First-principles data

r2SCAN meta-GGA gives HfO2 (P42/nmc) (+2% biaxial strain in the (110) plane) a volume per atom of 11.3 Å^3/atom. Measurements on unstrained HfO2 (P21/c) find a volume of 11.53 Å³/atom (diffraction). MACE-MPA-0 (machine-learned potential) predicts that ordered Mg0.5Zn0.5O (P3m1, no. 156) ((0001) biaxial strain, ε = +1%) has a volume per atom of 12.4 Å^3/atom.